Computed values

Crystal; Symmetry; Case; Theory; Result; measured
wurtzite AlP; P63mc; -; DFT (PBEsol); "lowest optical phonon at the zone centre (negative if imaginary) 97.85 cm⁻¹; mean electronic relative permittivity 8.406"; AlP (sphalerite, F-43m): electronic permittivity = 7.5 (derived from refractive index measurements)
Ge3N4; I-43d; -; DFT (PBEsol); "lowest optical phonon at the zone centre (negative if imaginary) 143.5 cm⁻¹; mean electronic relative permittivity 5.821; long-wavelength refractive index (mean over directions) 2.413; birefringence (extraordinary less ordinary index) 0.000"; Ge3N4 (Fd-3m): refractive index = 2.4 (Brillouin scattering combined with laser ultrasonics)
Ag2SiO3; Pmmn; -; r2SCAN meta-GGA; lowest optical phonon at the zone centre (negative if imaginary) 40.08 cm⁻¹; -
Ga4SbAs3; P-43m; on the lattice of In4SbAs3; PET-OMAD-S (machine-learned potential); lowest optical phonon at the zone centre (negative if imaginary) 77.81 cm⁻¹; -
ScIrSi3; I4mm; -; SevenNet-0 (machine-learned potential); lowest optical phonon at the zone centre (negative if imaginary) 78.90 cm⁻¹; -
RuMoN2; R-3m; -; PET-MAD-S 1.6 (machine-learned potential); lowest optical phonon at the zone centre (negative if imaginary) -245.1 cm⁻¹; -
AgHgN; P-6m2; -; DFT (PBEsol); lowest optical phonon at the zone centre (negative if imaginary) 51.74 cm⁻¹; -
LiBaP; P-62m; -; MACE-MPA-0 (machine-learned potential); lowest optical phonon at the zone centre (negative if imaginary) 70.76 cm⁻¹; -